First-principles data

With HSE06, we obtain for V2ZrN [P4/nmm] (remark: without LO-TO splitting) a highest zone-center phonon frequency of 538 cm⁻¹.

Calculations on GaTa2 [I4/mmm] with GGA-PBEsol yield a density of states within about 0.2 eV of the Fermi level of 0.783 states/eV per atom, a mean Fermi velocity of 3.231 10⁵ m/s, a Drude plasma energy (mean over directions) of 3.898 eV, a Drude plasma energy (in the basal plane) of 3.583 eV, a Drude plasma energy (along c) of 4.461 eV and a resistivity times mean free path, ρλ (mean over directions) of 12.19 10⁻¹⁶ Ω m².

With BLYP, we obtain for Sn2Cu2Ca [C2/m] (-1.5% strain along [001], no Poisson relaxation) a density of states within about 0.2 eV of the Fermi level of 0.427 states/eV per atom.

Calculations on wurtzite CdO (uniaxially strained by +2% along [1-100]) with SOGGA yield an energy relative to the unstrained cell of 0.838 meV/atom and a uniaxial stress, positive in tension of 0.757 GPa.

Calculations on Pb3Si4 [R-3m] with HSE06 yield a density of states within about 0.4 eV of the Fermi level of 0.071 states/eV per atom.

With GGA-PBEsol, we obtain for LuYPSbO8 [I-4m2] (remark: doubtful: two programs disagree under PBEsol) a birefringence (extraordinary less ordinary index) of 0.124.

With r²SCAN, we obtain for NbHfCS [P-6m2] a lattice constant a of 3.355 Å, a lattice constant c of 11.72 Å, a density of 9.174 g/cm³ and a mean distance to the nearest neighbour of 2.346 Å.

Calculations on AuRbF6 [R-3m] with LDA yield a calculated band gap of 2.26 eV.

Calculations on MoZnB4 [Immm] with GGA-PBEsol yield a longitudinal speed of sound in a polycrystal of 7.933 km/s, a transverse speed of sound in a polycrystal of 4.277 km/s and an elastic Debye temperature of 690.8 K.

Calculations on ZrSi2C3 [Pmm2] with LAK (remark: doubtful: it includes the strain energy of another functional's geometry) yield a formation energy of -0.07 eV per atom.

With PBEsol+DMFT, we obtain for MoSbBi [I4/mmm] (biaxially strained by +0.5% in the (001) plane) a largest lasting moment of a d shell in the paramagnet of 0.129 μB, a largest instantaneous moment of a d shell of 1.762 μB and a mass enhancement of the quasiparticles of 1.077.

Calculations on marcasite-type RuSb2 [Pnnm] with HSE06 yield a calculated band gap of 0.49 eV. Experimentally, it has a band gap of 0.3 eV (powder, 300 K, thermal activation of conductivity).

With PET-OMAD-S (machine-learned potential), we obtain for NbSrNO2 [P4mm] a bulk modulus of 105 GPa.

With GGA-PBEsol, we obtain for Rh3AsP [I2_12_12_1] a lowest optical phonon at the zone centre (negative if imaginary) of -61.10 cm⁻¹.

Calculations on Cu4Ag2AsPS8 [Pm] with r²SCAN0 yield a calculated band gap of 2.75 eV.

Calculations on FeB2 [P6/mmm] with PET-OMat-S (machine-learned potential) yield a lowest optical phonon at the zone centre (negative if imaginary) of 180.8 cm⁻¹.